crystal; symmetry; system; functional; remark; result; experiment
BaLa4O6; Cmcm; (130) surface; r²SCAN; -; E_ad (intact CH₄, r2SCAN) -0.13 eV; -
Ca₃ScGaSi₃O₁₂; Ia-3; -; r²SCAN+U; -; cell volume per atom 11.1 Å3/atom; -
LaPd5; P6/mmm; -; r²SCAN; -; "ρ 10.07 g/cm³; decomposition energy (negative if stable) -36 meV atom⁻¹; energy of cohesion 4.67 eV atom⁻¹; total density of states (TDOS) at E_F 0.99 per eV per atom"; -
CrAl₇; Fm-3m; non-spin-polarized; r²SCAN; -; enthalpy of formation 0.08 eV atom⁻¹; CrAl7 (θ, C2/m): formation enthalpy = -107 kJ/mol
CaBi4O9; Cmc21; -; the study of doping limits (r²SCAN, against HSE06's band edges); -; "VBM-referenced Fermi energy at the hole-doping limit 0.89 eV; E_C − E_F at the n-type doping limit -0.79 eV"; -
Pb₇Ga₁₆CrTe₁₆Se₁₆; C2; -; HSEsol; -; computed bandgap 2.02 eV; -
(112)-oriented Cu₃Au₂ surface; I4/mmm; -; r²SCAN; -; surface energy 1.32 J/m^2; Cu0.6Au0.4 (alloy): mean surface energy = 0.93 J/m² (1123 K)
Rb₂CdO₂; Pbcn; -; HSE06; -; computed direct gap E_g^dir 2.71 eV; -
NdZnSbO; P4/nmm; -; HSE06; 4f levels left out; computed direct gap E_g^dir 0.82 eV; -
TbRh₃In₂; P-3m1; -; r²SCAN; -; B_0 150 GPa; -
Ge₂Te₃; C2/m; -; r²SCAN+rVV10; -; cell volume per atom 35.3 Å3/atom; -
K2TlGdI6; C2; -; an estimate of Ce³⁺'s light (r²SCAN+U ΔSCF and a learned potential's force constants); -; "predicted Stokes shift ΔS of the Ce³⁺ activator 0.08 eV; estimated bandwidth of each component of the Ce³⁺ emission doublet at 300 K 107 meV"; -
Al₂SiTe; I-42d; -; the study of doping limits (r²SCAN+rVV10, against HSE06's band edges); -; "E_C − E_F at the n-type doping limit 0.04 eV; VBM-referenced Fermi energy at the hole-doping limit 0.50 eV; higher of the two doping limits, each measured into the gap from its band edge 0.50 eV"; -
Cd5Te4Se; P3m1; neutral Cd vacancy, Cd-rich; r²SCAN+rVV10; -; formation energy E_f 2.61 eV; -
AgSi₁₅C₁₆; I-43m; -; r²SCAN; -; net spin moment 0.00 Bohr magnetons per atom; -
1:2 ordered perovskite barium magnesium niobium oxide; -; -; r²SCAN; -; enthalpy of formation -3.21 eV atom⁻¹; -
YNi4B; P6/mmm; -; r²SCAN; -; B_0 174 GPa; -
Sm3BiO6; R-3; -; r²SCAN; -; "modulus of elasticity in shear 50 GPa; Young's modulus 135 GPa"; -
Rb₂SiSb₂; Ibam; -; r²SCANh; -; cell volume per atom 39.3 Å3/atom; -
Sr₂Zn₂In; C2/c; -; r²SCAN; -; "modulus of elasticity in shear 23 GPa; Young's modulus 57 GPa"; -
(100)-oriented CdZn₂Te₃ surface; Imm2; -; r²SCAN+rVV10; -; ionization potential (IP) 5.44 eV; -
Mn₂RhTi₂S₈; C2/m; -; r²SCAN; -; net spin moment 0.00 Bohr magnetons per atom; -
Cu₂GeTeSe₂; Imm2; -; r²SCAN; -; cell volume per atom 23.2 Å3/atom; -
RbPaF₆; Cmme; -; HSE06; -; computed direct gap E_g^dir 6.38 eV; -
LiSr₂Zn; Amm2; compare: mixture; LDA; -; "volume V calculated within the local density approximation (LDA) 30.99 Å3/atom; E_f (LDA) -0.061 eV atom⁻¹"; -
defect chalcopyrite CdGa2Se4; I-4; -; HSEsol; -; enthalpy of formation -0.74 eV atom⁻¹; -
(001)-oriented K2NiF4-type Ba₂ZrO₄ surface; -; -; band alignment in G0W0 (on r²SCAN's bands); -; EA (G0W0) -0.05 eV; -
K(HF)(H₂PO₄); P2₁/c; -; r²SCAN; -; "ρ 2.20 g/cm³; decomposition energy (negative if stable) -4 meV atom⁻¹; energy of cohesion 4.27 eV atom⁻¹"; -
Ag2GaAlO4; P2/c; elements: metals; r²SCAN; -; lowest antisite pair formation energy 0.00 eV; -
NbV3O10; P-4m2; -; DD-r²SCANH with spin-orbit coupling; -; difference between the lowest direct and fundamental band gaps (E_dir − E_g) in DD-r2SCANH 0.00 eV; -
Mn3Fe2Si3; P63/mcm; -; r²SCAN; -; net spin moment 1.61 Bohr magnetons per atom; -
Sc2BiS; R-3m; -; r²SCAN; -; "ρ 6.26 g/cm³; decomposition energy (negative if stable) 94 meV atom⁻¹; energy of cohesion 4.72 eV atom⁻¹; total density of states (TDOS) at E_F 0.52 per eV per atom"; -